MnVP2 (P-3m1, no. 164) / PET-OMat-S (machine-learned potential) / bulk modulus K: 143 GPa
CdHgSSe (P3m1, no. 156) / DFT-PBE / bulk modulus K: 47 GPa
InGaAlP3 (P3m1, no. 156) / PET-OMat-S (machine-learned potential) / bulk modulus K: 71 GPa
sulvanite Cu3NbS4 (P-43m) / DFT-PBEsol / bulk modulus K: 46 GPa
NbCu (P4/mmm, no. 123) / DFT-r2SCAN / bulk modulus K: 173 GPa
Zr6C5N (C2/m) / PET-OMat-S (machine-learned potential) / bulk modulus K: 218 GPa
bromargyrite (silver(I) bromide), initial structure: rock salt / PET-OMAD-S (machine-learned potential) / bulk modulus K: 51 GPa; vs experiment: bulk modulus = 40.5 GPa (300 K)
BiSbSe2Te (R3m) / PET-OMat-S+D3(BJ) (machine-learned potential) / bulk modulus K: 31 GPa; vs experiment: BiSbSe2Te (alloy, R-3m): bulk modulus = 46.5 GPa (high-pressure X-ray diffraction)
trigonal magnesium antimonide, in the unit cell of Mg3Bi2 / DFT-PBEsol / bulk modulus K: 34 GPa; vs experiment: unstrained Mg3Sb2 (trigonal CaAl2Si2-type, P-3m1): bulk modulus = 38 GPa (300 K, equation of state fit to powder XRD)
SrGeTi2O6 (P4mm, no. 99) / MACE-MPA-0 (machine-learned potential) (remark: doubtful: it relaxed to a cell whose proportions differ from the given one's by over 8%) / bulk modulus K: 69 GPa
La3GeI5 (P-1, no. 2) / PET-OMAD-S (machine-learned potential) / bulk modulus K: 14 GPa
SiGe (P3m1) / SevenNet-0 (machine-learned potential) / bulk modulus K: 71 GPa
Mn (Fm-3m) / SevenNet-0 (machine-learned potential) / bulk modulus K: 253 GPa; vs experiment: Mn (I-43m): bulk modulus = 118 GPa (293 K)
AuAg9In2 (P4/mmm) / MACE-MPA-0 (machine-learned potential) / bulk modulus K: 77 GPa
Cd7Pb (P4/mmm, no. 123) / DFT-PBE / bulk modulus K: 61 GPa
ZrTaNb4N6 (C2/m, no. 12) / PET-OMat-S (machine-learned potential) / bulk modulus K: 276 GPa